| Compound | Symmetry | System | Theory | Result | lab value |
|---|---|---|---|---|---|
| Cu₃Zn (112̄0) | R3̄m | 3.8 Å thick film | LDA | mean distance to the nearest neighbour 2.413 Å; distance between the film's outermost nuclei 2.601 Å; shortest distance between two atoms 2.328 Å | - |
| CdSiCTe (112̄0) | R3m | 3.9 Å thick film | r2SCAN | surface energy 0.4 J/m2 | - |
| WMoSe₄ | C2/m | nanosheet, 2-layer slab | LDA | calculated band gap 1.2 eV | Mo0.5W0.5Se2 (monolayer, P63/mmc): optical gap 1.57 eV (monolayer, 300 K, photoluminescence) |
| GeSi₅ | I4̄m2 | - | HSE06@PBE | calculated band gap 1.1 eV | - |